First-principles data

Measurements on Ga2Se3 (Cc) find a band gap of 1.98 eV (β, 300 K, indirect, optical absorption). According to G0W0 with spin-orbit coupling, beta-gallium sesquiselenide has a computed band-gap energy of 2.43 eV.
At the HSE06 hybrid DFT level, Cd5Se4S (space group P3m1) shows a computed band-gap energy of 1.54 eV.
At the HSE06 hybrid DFT level, MgHg4O5 (space group P3m1, trigonal) shows a computed band-gap energy of 0.00 eV.
According to an optimally tuned hybrid with spin-orbit coupling, Cd2Si2AsP3 (space group C2) has a computed band-gap energy of 1.96 eV.
According to r2SCAN meta-GGA, Nb3Mo (space group P4/mmm) has a computed band-gap energy of 0.00 eV.
At the HSE06 hybrid DFT level, SrLaTa2O3N3 (space group P1, triclinic) shows a computed band-gap energy of 2.06 eV.
In experiments on Ba3Lu4O9 (R3), the band gap is 5.64 eV (powder, diffuse reflectance). According to HSE06 hybrid DFT, Ba3Lu4O9 (space group R3, rhombohedral) has a computed band-gap energy of 5.03 eV.
According to r2SCAN meta-GGA, AgAl31O48 (space group R3, rhombohedral) has a computed band-gap energy of 1.17 eV.
When CuIn5S8 (alloy, Fd-3m) is measured, the band gap is 1.5 eV (optical gap). According to HSE06 hybrid DFT, CuIn5S8 (space group P-42m) has a computed band-gap energy of 1.54 eV.
According to HSE06 hybrid DFT, IrSiTe (space group Pbca) has a computed band-gap energy of 1.01 eV.
According to HSE06 hybrid DFT, Li12Pa3WSe16 (space group P1, triclinic) has a computed band-gap energy of 1.28 eV.
According to DD-RSH-CAM, calcium dihydroxide-II has a computed band-gap energy of 8.69 eV.
Experimentally, CdCl2 (R-3m) has a band gap of 6.4 eV (single crystal, near-normal-incidence reflectance). At the HSE06 hybrid DFT level, CdCl2 (space group R-3m) shows a computed band-gap energy of 4.92 eV.
At the HSE06+D3 level, KYCdSe3 (space group Cmcm, orthorhombic) shows a computed band-gap energy of 3.00 eV.
According to DD-r2SCANH with spin-orbit coupling, Sb(BF4)F4 (space group P21/c, monoclinic) has a computed band-gap energy of 11.39 eV.
According to r2SCAN meta-GGA, LaCu5Si3 (space group Cmcm, orthorhombic) has a computed band-gap energy of 0.00 eV.
At the HSE06 hybrid DFT level, KHf2N3 (space group Cmcm, orthorhombic) shows a computed band-gap energy of 1.74 eV.
According to HSE06 hybrid DFT, FeIn8Ga7Sb16 (space group I-42m, tetragonal) has a computed band-gap energy of 0.00 eV.
According to HSE06 hybrid DFT, BaCa2(AsO4)2 (space group C2/c, monoclinic) has a computed band-gap energy of 5.81 eV.
According to r2SCAN meta-GGA, Sc3Ni7Si4 (space group C2/m, monoclinic) has a computed band-gap energy of 0.00 eV.
According to r2SCAN meta-GGA, Sc4As3Se (space group Cmmm, orthorhombic) has a computed band-gap energy of 0.00 eV.
According to HSE06 hybrid DFT, AgAlSeS (space group Cc, monoclinic) has a computed band-gap energy of 2.72 eV.
According to HSE06 hybrid DFT, CuGa2AsSe2 (space group I-4m2, tetragonal) has a computed band-gap energy of 0.88 eV.
At the HSE06 hybrid DFT level, Cu8Cd3PdSn4Te8Se8 (space group Imm2, orthorhombic) shows a computed band-gap energy of 0.00 eV.